With DFT (r2SCAN), we obtain for Li2PO2N (Cmc21, #36) a weighted surface energy of the Wulff shape of 1.02 J/m2, an area fraction of the dominant facet family in the Wulff shape of 49 %, a flatness of the Wulff polyhedron of 2.04, a particle elongation (Gibbs–Wulff construction) of 1.49, a Wulff crystal sphericity of 0.79 and an E_form (5 nm NP) of -1.962 eV atom⁻¹.
With DFT (r2SCAN), we obtain for ScCo2SiC (Cmcm, #63) a ρ of 5.68 g/cm^3, an E_hull (compound itself excluded from the hull) of -39 meV atom⁻¹, a cohesive energy Ec of 5.69 eV atom⁻¹ and a DOS at the Fermi level of 0.30 per eV per atom.
Calculations on NaLiMoO4 (P4122) with DD-r2SCANH with spin-orbit coupling yield a theoretical bandgap energy of 7.51 eV.
With r2SCAN+rVV10, we obtain for a (010) slab of MoAlB MAB phase (Cmcm, #63) a γ_surf of 2.19 J/m2.
Calculations on the Si–Si dimer with HS– on the left atom and –OCH3 on the right under −0.5% applied strain with Quantum ESPRESSO (PBE, equivalent core) yield an oxygen 1s binding-energy shift ΔEB of -0.21 eV and a left-atom Si 2p core level shift of 0.51 eV.
Calculations on cubic GaN:Mg containing 20% cubic AlN (dopant concentration 10^16.2 cm⁻³, growth temperature 950 °C, anion share 1, hydrogen pressure during growth 10^0 bar, annealing temperature 800 °C) with VASP (PBEsol with hybrid band edges) (remark: hydrogen from H2 or its compound with the anion, whichever gives it the lower chemical potential) yield an acceptor binding energy of 0.190 eV.
Calculations on Ba(OH)Br·2H2O (P4/nmm, #129) with DFT (r2SCAN) yield a ρ of 3.61 g/cm^3, an E_hull (compound itself excluded from the hull) of -14 meV atom⁻¹ and a cohesive energy Ec of 3.89 eV atom⁻¹.
With RPBE, we obtain for the (010) surface of Pa2Ni6Ir2P (Amm2) a DFT-RPBE adsorption energy E_ads of N of -1.11 eV.
With VASP (RPBE), we obtain for Pt3Ag on Rh-covered Pt(111) a min. ΔEex with the 2nd layer of 0.40 eV, an overpotential for the oxygen reduction reaction of 0.731 V, a hydrogen evolution overpotential of 0.12 V and a U_diss of 1.14 V.
With hybrid DFT (HSE06), we obtain for CLYC (caesium lithium yttrium chloride) a theoretical Eg^dir of 6.33 eV. Measurements on Cs2LiYCl6 (Fm-3m) find a band gap of 7.5 eV (estimate from optical spectroscopy).
With optB86b-vdW, we obtain for TlBiCl6 (C2/m, #12) an atomic volume of 29.1 Å3/atom.
Calculations on BaZnBiSb (I4/mmm, #139) with r2SCAN+rVV10 yield a ρ of 7.20 g/cm^3, an E_hull (compound itself excluded from the hull) of 1 meV atom⁻¹, a cohesive energy Ec of 3.03 eV atom⁻¹ and a DOS at the Fermi level of 0.14 per eV per atom.
Calculations on Sr3SiO5 (P4/ncc) with DFT (r2SCAN) yield a hydrogenic donor ionization energy ED of 53.52 meV, a donor Bohr radius of 10.5 angstrom and a static relative permittivity εr screening a point charge of 13.0.
Calculations on InSe:Cd (N_Cd = 10^17.45 cm⁻³, T_growth = 650 °C, anion share = 0.8) with HSE06 defect energies in mass action (remark: in holes, at the solubility limit) yield a log10 doping limit (cm⁻³) of 16.79.
With DFT (r2SCAN), we obtain for a (001) slab of Li3Pd2H2 (I4/mmm, #139) a work function of 2.72 eV.
With DFT (PBEsol), we obtain for PrYCo2I (P-6m2, #187) (remark: 4f moments left out; the magnetic order is undecided) a largest local moment of 0.31 μ_B, a magnetic polarization J of 0.00 T, a magnitude of the spin polarization at the Fermi level of 0.0 % and a ferromagnetic stabilization energy relative to the lowest competing magnetic order of -2 meV per magnetic atom.